* L10 PdFe, FM spin arrangement: vdW-DF-C09 (remark: doubtful: it includes the strain energy of another functional's geometry) formation energy -0.02 eV/atom
* HfSnS3 in #62, uniaxial strain ε = -2% along [010]: DFT (PBEsol) volume 22.7 Å³/atom; vs experiment: unstrained HfSnS3 (Pnma): volume = 23.42 Å³/atom (diffraction)
* AlTlH4 in #119: DFT (PBE) volume 15.4 Å³/atom
* ordered Ca3Si0.5Ge0.5N in #225: r2SCAN meta-GGA formation energy -0.81 eV/atom
* SiSe2 in #72, uniaxial ε_[001] = -3.6%, ε_⊥ = 0: HSE03 computed smallest direct gap 2.335 eV
* BiNaS2 in #166: r²SCAN+D3(BJ) (remark: doubtful) hole mass (harmonic mean over directions) 1.324 m_e
* chalcopyrite CdSnAs2 in I-42d: DFT-LDA (remark: doubtful) elastic constant C44 34.59 GPa, Poisson's ratio (Hill average) 0.304, longitudinal speed of sound in a polycrystal 4.022 km/s, transverse speed of sound in a polycrystal 2.135 km/s, elastic Debye temperature 236.3 K; vs experiment: transverse speed of sound = 2.06 km/s, Debye temperature = 223 K (from elastic constants)
* Mg2RbAsSe in #119: DFT-LDA formation energy -0.74 eV/atom
* spinel Ti2MnO4, uniaxial ε_[110] = +1.5%, ε_⊥ = 0: BLYP net magnetic moment 0.50 μB/atom
* rock-salt VN in Fm-3m: DFT (PBE) density of states at the Fermi level 0.933 states/eV per atom, mean Fermi velocity 4.204 10⁵ m/s, shear modulus (Hill average) 158.0 GPa, Young's modulus (Hill average) 406.2 GPa, elastic constant C11 617.1 GPa, elastic constant C12 164.9 GPa; vs experiment: shear modulus = 142 GPa (NaCl type), Young's modulus = 357 GPa (NaCl type); VN (Fm-3m): C11 = 533 GPa (film, line-focus acoustic microscopy), C12 = 135 GPa (film, line-focus acoustic microscopy)
* L12 AgCu3, -2% (001) biaxial strain: AM05 lowest optical phonon at the zone centre (negative if imaginary) 143.2 cm⁻¹
* ordered In0.75Al0.25N in #160, -3% (10-10) biaxial strain: SevenNet-0 (machine-learned potential) energy relative to the unstrained cell 20.49 meV/atom, mean in-plane stress, positive in tension -7.567 GPa
* HfCuNaSe3 in #62: DFT (PBE) computed smallest direct gap 0.347 eV; vs experiment: HfCuNaSe3 (P21/m): band gap = 1.3 eV (powder, diffuse reflectance)
* BaHfInSn2 in Cmmm: PW91 (remark: doubtful: it includes the strain energy of another functional's geometry) formation energy -0.24 eV/atom
* GeSi2N4 in #6, uniaxial strain ε = +1% along [010]: MS2 computed band gap 4.04 eV
* orthorhombic SnS in #62, +3% equibiaxial strain in (100), other strain components zero: rev-vdW-DF2 mean distance to the nearest neighbour 2.652 Å, shortest distance from Sn to its first shell of neighbours 2.652 Å, longest distance from Sn to its first shell of neighbours 2.715 Å
* BiSbSTe2, 2D sheet: DFT (PBE) electron affinity 4.32 eV
* GeSb2Se4 in I-4m2, at 4.5 GPa: PW91 (remark: doubtful: so small a gap may close between the k-points) computed band gap 0.08 eV
* rock-salt ZnO in Fm-3m: HSE06@PBE computed band gap 2.70 eV; vs experiment: ZnO (hexagonal, P63mc): band gap = 3.35 eV
* MoTaS2Se2 in #156, at 1.5 GPa: PBE+D3(BJ) volume 18.8 Å³/atom
* In2Ru3Mn3C2 in #99, shear strain of +3.6% between the [001] and [110] directions: DFT (PBEsol) mean distance to the nearest neighbour 2.128 Å, shortest distance from Ru to its first shell of neighbours 1.977 Å, longest distance from Ru to its first shell of neighbours 2.086 Å
* Sn3ScSi4 in #221, +0.75% (001) biaxial strain: DFT (PBEsol) volume 22.1 Å³/atom
* PbGa2 in #164: r2SCAN meta-GGA density 8.114 g/cm³, mean distance to the nearest neighbour 2.826 Å, lattice constant a 3.615 Å, lattice constant c 6.270 Å, mean distance from the Ga site to its 3 nearest neighbours 2.692 Å
* Li2Lu in Fd-3m, on the lattice of Li2La: DFT (PBEsol) computed band gap 0.00 eV
* Ba2RuSnO6 in P4/mmm: DFT (PBE) volume 14.0 Å³/atom
* ordered Mg2Cd0.5Zn0.5As2 in #6: GLLB-SC hole mass (harmonic mean over directions) 0.398 m_e
* Sr2VNbO6 in P4/mmm, -1.5% biaxial strain in the (001) plane: DFT (PBE) strain normal to the (001) plane 0.910 %
* Hg3Pd7Ba2O14 in #12: DFT (PBE) volume 14.6 Å³/atom; vs experiment: volume = 13.79 Å³/atom (diffraction)
* GeSi4C5 in I-4: PBE+D3(BJ) hole mass (harmonic mean over directions) 0.470 m_e
* MoCrN2 in #164, -1.2% (0001) biaxial strain: DFT (PBE) (remark: doubtful) strain normal to the (0001) plane 0.633 %
* CdSrF4 in #123: PET-MAD-S 1.6 (machine-learned potential) (remark: without LO-TO splitting) highest zone-center phonon frequency 380 cm-1
* AlGa2PAs2 in #156, -0.5% (0001) biaxial strain: HSE06@PBE computed band gap 1.60 eV